Calculated properties

We ran optB86b-vdW on HfZrN2 (P-6m2) (-0.5% uniaxial strain along [1-100]) and found that its calculated energy band gap is 0.0 eV.

We ran MACE-MPA-0 (machine-learned potential) on HfZrTaO6 (P3m1) and found that its mean atomic volume is 11 Å³ per atom.

When GaAlPSb (R3m) (+2% biaxial strain in the (0001) plane, other dimensions held) is calculated with B3LYP, the calculated minimum direct band gap is 1.218 eV.

When ZrNb5N6 (R32) (at 6 GPa) is calculated with r2SCAN, the mean atomic volume is 11 Å³ per atom.

We ran PBE on ordered Ta0.5Nb0.5C (P-6m2) and found that its mean atomic volume is 11 Å³ per atom.

We ran LDA on In4Ga2PAs5 (P3m1) (at 3 GPa) and found that its mean atomic volume is 24 Å³ per atom.

We ran GW (G0W0@PBE) on CdZnSSe (P3m1) and found that its calculated minimum direct band gap is 1.686 eV. Experiment gives Cd0.5Zn0.5S0.5Se0.5 (wurtzite, P63mc) a band gap of 2.45 eV (film, 300 K, optical transmission).

We ran PBEsol on Ta2O5 (Pmm2) (+1.2% biaxial strain in the (001) plane) and found that its average electron effective mass is 0.55 m_e.

When S (P3_121) is calculated with PET-MAD-S 1.6 (machine-learned potential), the mean atomic volume is 28 Å³ per atom. As measured, S (Fddd) has a volume of 26.15 Å³/atom (293 K, diffraction).

When TlSnF3 (Pm-3m) is calculated with PBE, the lowest optical phonon frequency at Γ (imaginary shown as negative) is -169.5 cm⁻¹.

When ZrWO5 (I4mm) (at 10 GPa) is calculated with LDA, the lattice constant a is 5.323 Å, the c-axis lattice parameter is 7.990 Å, the density ρ is 5.208 g/cm3, the ⟨dNN⟩ is 1.829 Å, the minimum distance from Zr to its nearest neighbors is 1.944 Å and the largest Zr–ligand distance in the first coordination shell is 1.982 Å.

We ran rigid-ion Morse (force field) on SnGeSi2O8 (P2/m) (+1.5% biaxial strain in the (001) plane) and found that its mean atomic volume is 10 Å³ per atom.

We ran HSE06@PBE on ordered Mg0.5Zn0.5O (R-3m) (-2.4% biaxial strain in the (0001) plane) and found that its calculated minimum direct band gap is 5.019 eV. In the lab, Mg0.5Zn0.5O (alloy, P63mc) shows a band gap of 4.5 eV (film).

We ran PBEsol on Sr2ZrTiO6 (Fm-3m) (+1% biaxial strain in the (111) plane) (remark: doubtful) and found that its directionally averaged hole effective mass (harmonic mean) is 1.229 m_e.

When a nanosheet of H2ZnO2 (+2% biaxial strain in its plane) is calculated with PBE+D3, the CBM depth below vacuum is 1.3 eV.

We ran r2SCAN on ordered IrSi0.25Ge0.75 (R3) and found that its bulk modulus B is 231 GPa.